Calculated properties

crystal & symmetry & system & lab value & theory & remark & volume [Å³ per atom] \\
\hline
beta′-AlNi$_2$Ti & - & - & - & DFT (PBEsol) & - & 12 \\
Fe$_2$NbZr$_3$ & P4/mmm, tetragonal & - & - & DFT-LDA & - & 16 \\
Cd$_2$SeTe & P-4m2, tetragonal & +3% uniaxial strain along [100] & - & PBEsol+D3(BJ) & - & 30 \\
Al$_2$BaGa$_2$O$_7$ & R32, rhombohedral & - & - & DFT (r2SCAN) & - & 18 \\
In4GaN5 & I-4 & -1.2% biaxial strain in the (001) plane & - & DFT (PBEsol) & - & 14 \\
LiLuO$_2$ & P6$_3$/mmc, hexagonal & - & - & WC & - & 14 \\
MnPdP & P-62m & - & - & DFT (PBEsol) & not the ground state & 13 \\
Mo$_4$Nb$_2$W$_3$ & P-3m1, trigonal & - & - & MACE-MPA-0 (machine-learned potential) & - & 16 \\
Cr$_3$Ta$_2$W$_6$ & C2/m, monoclinic & - & - & DFT (PBEsol) & - & 15 \\
O$_5$Os$_2$P & I4$_1$/amd, tetragonal & -3% uniaxial strain along [001] & - & PET-MAD-S 1.6 (machine-learned potential) & - & 11 \\
AuNi$_4$ & Immm, orthorhombic & - & - & MACE-MPA-0 (machine-learned potential) & - & 12 \\
AgAl$_4$Cu$_2$Ir & P3m1, trigonal & -0.8% uniaxial strain along [0001] & - & DFT (PBEsol) & - & 15 \\
Al$_2$IrMg$_4$Pt & P-6m2, hexagonal & -2% biaxial strain in the (0001) plane & - & PET-OMAD-S (machine-learned potential) & - & 17 \\
NiSbZr & Cmcm, orthorhombic & - & - & SCAN+rVV10 & - & 20 \\
CuLaSn$_2$ & Cmcm, orthorhombic & - & - & DFT (PBEsol) & - & 24 \\
Hf2Ti4NiSb & Pm & +0.8% biaxial strain in the (100) plane & - & CHGNet 0.3.0 (machine-learned potential) & - & 18 \\
C$_4$GeN$_4$O$_4$ & P2$_1$/c, monoclinic & - & - & rVV10 & - & 14 \\
Ti2N2Te & P-3m1 & - & - & DFT (PBEsol) & - & 14 \\
CSe$_2$ & P4$_2$/mnm, tetragonal & - & - & MACE-MPA-0+D3(BJ) (machine-learned potential) & - & 29 \\
Ag$_2$GeS$_3$ & Cmc2$_1$, orthorhombic & -2.4% uniaxial strain along [010] & unstrained Ag2GeS3 (Cmc21): volume 22.06 Å³/atom (diffraction) & DFT (r2SCAN) & - & 22 \\
C54 TiGe2 & Fddd & +3% uniaxial strain along [100] & unstrained TiGe2 (Fddd): volume 15.97 Å³/atom (diffraction) & r2SCAN+rVV10 & - & 16 \\
CHf$_4$NSi$_2$ & P-3m1, trigonal & - & - & MS1 & - & 15 \\
O$_6$SrTa$_2$ & P4/mmm, tetragonal & +2% biaxial strain in the (001) plane & unstrained O6SrTa2 (Pnma): volume 13.12 Å³/atom (diffraction) & DFT (r2SCAN) & - & 14 \\
Ru$_2$V$_3$ & P4/mmm, tetragonal & +2% biaxial strain in the (110) plane & - & DFT (r2SCAN) & - & 14 \\